Computed values

Calculations on chalcopyrite cadmium germanium arsenide (+1.5% [110] uniaxial strain) with GAM (remark: without LO-TO splitting) yield a maximum zone-center phonon frequency (no LO-TO splitting) of 234 cm-1. Experiment gives unstrained CdGeAs2 (I-42d) a highest zone-centre phonon of 273.7 cm⁻¹ (room-temperature micro-Raman).

With PET-OMat-S (machine-learned potential), we obtain for ordered Cd0.75Hg0.25Te (R3m) (+2.25% [1-100] uniaxial strain) (remark: without LO-TO splitting) a maximum zone-center phonon frequency (no LO-TO splitting) of 144 cm-1.

With DFT (r2SCAN), we obtain for AgCuZnPbSe4 (I-4) (remark: without LO-TO splitting) a maximum zone-center phonon frequency (no LO-TO splitting) of 203 cm-1.

Calculations on LiCdPTe4 (I-4) (-1.6% uniaxial strain along [110]) with hybrid DFT (HSE06) (remark: without LO-TO splitting) yield a maximum zone-center phonon frequency (no LO-TO splitting) of 375 cm-1.